Measurements on unstrained CoO (NaCl type, Fm-3m) find an ordered moment of 3.8 μB (for Co, extrapolated to 0 K). When cobalt(II) oxide (P6_3/mmc, No. 194) (with the lattice vectors of FeO) is calculated with DFT-PBEsol, the density of states within about 0.2 eV of the Fermi energy is 1.200 states/eV per atom, the average electron speed at the Fermi level is 1.537 10⁵ m/s and the largest single-site spin moment (m_max) is 2.344 μ_B.

When WCrRu2N4 (P3m1, No. 156) is calculated with DFT-PBEsol (remark: not the ground state), the length of lattice vector a is 2.850 angstrom, the c-axis lattice parameter is 10.96 angstrom, the D_calc is 10.64 g/cm3 and the avg. NN distance rNN is 2.034 angstrom.

When Ta2CSi (Pmmn, No. 59) is calculated with DFT-PBE, the formation energy from the elements is -0.34 eV per atom.

When Ti3AlSi2 (P6_3/mmc, No. 194) is calculated with DFT-PBE, the D_calc is 3.621 g/cm3, the avg. NN distance rNN is 2.546 angstrom, the length of lattice vector a is 3.474 angstrom, the c-axis lattice parameter is 19.90 angstrom and the mean distance between the silicon site and the 6 closest atoms is 2.507 angstrom.

Experiment gives AlSb (F-43m) a bulk modulus of 56 GPa. We ran SevenNet-0 (machine-learned potential) on wurtzite aluminum antimonide (P6_3mc, No. 186) and found that its B0 is 50 GPa.

We ran PBE+D3(BJ) on ZrVS4 (P-6m2, No. 187) (biaxial ε∥ = -1%, (0001) plane) and found that its out-of-plane strain normal to (0001) is 0.499 %.

When C5Si (P3m1, No. 156) (+1.5% equibiaxial strain in (0001), other strain components zero) is calculated with DFT-PBEsol, the avg. NN distance rNN is 1.593 angstrom, the minimum first-shell coordination distance d_min of C is 1.530 angstrom and the d_max from C to its first coordination shell is 1.673 angstrom.

We ran DFT-r2SCAN on In3AlP2Sb2 (Amm2) and found that its B0 is 58 GPa.

When Hf3AlC2 MAX phase (P63/mmc) is calculated with DFT (LDA), the calculated Eg is 0.00 eV.

When unstrained ZnTe (F-43m) is measured, the band gap is 2.26 eV (298 K). When zinc telluride (F-43m, No. 216) (biaxial ε∥ = +0.75%, (001) plane) is calculated with AM05, the calculated Eg^dir is 0.981 eV.

We ran DFT-PBE on Li2ZrWO6 (R3) (-3% biaxial strain in the (0001) plane) and found that its length of lattice vector a is 5.066 angstrom, its c-axis lattice parameter is 14.31 angstrom, its D_calc is 6.028 g/cm3, its avg. NN distance rNN is 1.932 angstrom, its minimum first-shell coordination distance d_min of Li is 1.954 angstrom and its d_max from Li to its first coordination shell is 2.265 angstrom.

In experiments on unstrained GaN (P63mc), the highest zone-centre phonon is 692 cm⁻¹ (300 K, inelastic x-ray scattering). We ran DFT-PBEsol on wurtzite gallium nitride (P6_3mc, No. 186) (+1% equibiaxial strain in (0001), other strain components zero) (remark: without LO-TO splitting) and found that its highest optical phonon frequency at Γ is 663 1/cm.

Measurements on Cu2ZnGeS4 (I-42m) find a Debye temperature of 340 K (polycrystal, from elastic constants, from ultrasonic pulse-echo speeds of sound). We ran CHGNet 0.3.0 (machine-learned potential) on stannite copper zinc germanium sulfide (I-42m, No. 121) and found that its elastic stiffness coefficient c44 is 15.40 GPa, its polycrystalline Poisson's ratio ν (Hill average) is 0.426, its vL (polycrystal) is 4.360 km s⁻¹, its transverse wave speed cT in a polycrystalline solid is 1.564 km s⁻¹ and its Debye temperature (elastic) is 198.1 K.

We ran DFT-PBEsol on Hf5C3Si2 (C2/m, No. 12) (at a pressure of 3 GPa) and found that its calculated Eg is 0.00 eV.

We ran DFT-HSE06 on Al3PAsSb (P3m1, No. 156) and found that its calculated Eg^dir is 1.430 eV.

We ran DFT (LDA) on PtSn4 (Ccce) (+1.5% biaxial strain in the (001) plane, other dimensions held) and found that its density of states within about 0.2 eV of the Fermi energy is 0.337 states/eV per atom, its E_strain is 5.273 meV atom⁻¹ and its direction-averaged in-plane stress σip (positive for tension) is 2.436 GPa.

When Ru2HgSi (P4/mmm, No. 123) (under uniaxial strain of -2.4% in the [110] direction) is calculated with DFT-PBEsol, the density of states within about 0.2 eV of the Fermi energy is 1.080 states/eV per atom, the average electron speed at the Fermi level is 3.160 10⁵ m/s, the E_strain is 5.704 meV atom⁻¹ and the uniaxial stress σ (positive in tension) is -5.082 GPa.

When a two-dimensional structure of TiSnS4 (-2.4% equibiaxial in-plane strain) is calculated with WC, the calculated Eg is 0.00 eV.

As measured, Ga0.8In0.2As (alloy, F-43m) has a band gap of 1.13 eV (film, 300 K, direct; epitaxial single crystal on (100) GaAs, n = 1e17-1e18 cm-3, electroreflectance). We ran DFT-PBEsol on InGa4As5 (R3m) (at 8 GPa) and found that its calculated Eg^dir is 0.497 eV.

When RhPt3O8 (P2/m, No. 10) is calculated with DFT-PBE, the D_calc is 10.31 g/cm3, the avg. NN distance rNN is 2.010 angstrom, the length of lattice vector a is 4.602 angstrom, the b is 3.160 angstrom, the c-axis lattice parameter is 9.041 angstrom and the conventional unit cell angle β is 90.11 degrees.

We ran MACE-MPA-0 (machine-learned potential) on lithium indium diselenide (P3m1, No. 156) and found that its B0 is 29 GPa.

When a sheet of HgZnBr4 (on the lattice of HgZnCl4) is calculated with DFT-HSE06, the electron affinity (EA) is 4.36 eV.

When TiS2 (P-3m1) (+2.4% uniaxial strain along [1-100], other dimensions held) is calculated with GFN1-xTB (tight binding) (remark: doubtful: it relaxed to a cell whose proportions differ from the given one's by over 8%), the density of states within about 0.2 eV of the Fermi energy is 0.380 states/eV per atom, the average electron speed at the Fermi level is 0.994 10⁵ m/s, the E_strain is 3.876 meV atom⁻¹ and the uniaxial stress σ (positive in tension) is 2.583 GPa.

When AlBAs2 (P-6m2) is calculated with DFT (LDA), the average volume per atom is 17.4 Å3/atom.

We ran r²SCAN+rVV10 on YScGaN3 (Imm2, No. 44) (with the lattice vectors of YScInN3) and found that its calculated Eg^dir is 1.732 eV.

When In7AlP2As6 (Pm, No. 6) is calculated with DFT-PBE, the minimum first-shell coordination distance d_min of In is 2.575 angstrom and the d_max from In to its first coordination shell is 2.690 angstrom.

We ran DFT-PBE on SnMgTe2 (R-3m) (remark: doubtful: it includes the strain energy of another functional's geometry) and found that its formation energy from the elements is -0.51 eV per atom.

When a two-dimensional structure of Ga2Se2Te is calculated with DFT-r2SCAN (remark: doubtful), the vacuum work function is 5.55 eV.

We ran LAK on ZrNbO4 (P-4m2, No. 115) (remark: doubtful: it includes the strain energy of another functional's geometry) and found that its formation energy from the elements is -3.14 eV per atom.

Measurements on unstrained Nb2O5 (C2/c) find a volume of 11.91 Å³/atom (diffraction). We ran SevenNet-0 (machine-learned potential) on Nb2O5 (Pmm2) (+0.5% biaxial strain in the (010) plane) and found that its average volume per atom is 13.1 Å3/atom.

When W3MoSe7Te (Cm, No. 8) is calculated with DFT-PBE (remark: doubtful: the k-points may have missed a band edge, or a crossing of bands), the electron band mass is 0.61 m₀.

We ran PET-OMat-S (machine-learned potential) on FeCoB2 (Pmn2_1, No. 31) (+1.5% equibiaxial strain in (001), other strain components zero) and found that its E_strain is 6.576 meV atom⁻¹ and its direction-averaged in-plane stress σip (positive for tension) is 8.586 GPa.